Computed values

PET-OMat-S+D3(BJ) (machine-learned potential) run on tetragonal PbTiO3 [P4mm], +0.8% uniaxial strain along [110] finished: volume = 12.8 Å³/atom [measured: unstrained PbTiO3 (P4mm): volume = 12.67 Å³/atom (158 K, diffraction)]
DFT (LDA) run on TiOHCl [Pmm2], +1.6% biaxial strain in the (001) plane (remark: doubtful) finished: volume = 11.4 Å³/atom
PET-MAD-S 1.6 (machine-learned potential) run on Na₂CuBi [Fm3̄m], at 8 GPa finished: volume = 19.2 Å³/atom
DFT-PBEsol run on B1 lead(II) selenide finished: volume = 28.3 Å³/atom [measured: volume = 28.45 Å³/atom (120 K, diffraction)]
DFT-r2SCAN run on NbRu₂Mo [P4mm] finished: volume = 15.6 Å³/atom
PET-OMAD-S+D3(BJ) (machine-learned potential) run on In₂GaAlO₆ [Cm], -0.8% uniaxial strain along [010] finished: volume = 11.3 Å³/atom
EAM (force field) run on Fe₄CoPt₂Ni [Amm2] finished: volume = 11.7 Å³/atom
DFT-r2SCAN run on TaTi2Al6 [C222] finished: volume = 16.6 Å³/atom
DFT-r2SCAN run on InB₂N₂P [P3m1] finished: volume = 11.1 Å³/atom
MACE-MPA-0 (machine-learned potential) run on Ag₅CuSn₂ [Pmm2], +1.5% uniaxial strain along [100] finished: volume = 18.7 Å³/atom
DFT-PBEsol run on Mg4ZrTiO8 [C2/m], +4.5% uniaxial strain along [001] finished: volume = 11.4 Å³/atom
DFT-PBE run on tetragonal BaNi₂As₂ [I4/mmm], -1% uniaxial strain along [001] finished: volume = 20.4 Å³/atom
MACE-MPA-0 (machine-learned potential) run on Al₂GeSiO₇ [Cm] finished: volume = 10.8 Å³/atom
PET-MAD-S 1.6 (machine-learned potential) run on MgHgSe₂ [R3̄m] finished: volume = 22.5 Å³/atom
MACE-MPA-0 (machine-learned potential) run on Pd₂NiSi₆ [Immm] finished: volume = 15.4 Å³/atom
DFT-PBE run on Zr3NbTi4Si8 [Pmm2] finished: volume = 16.1 Å³/atom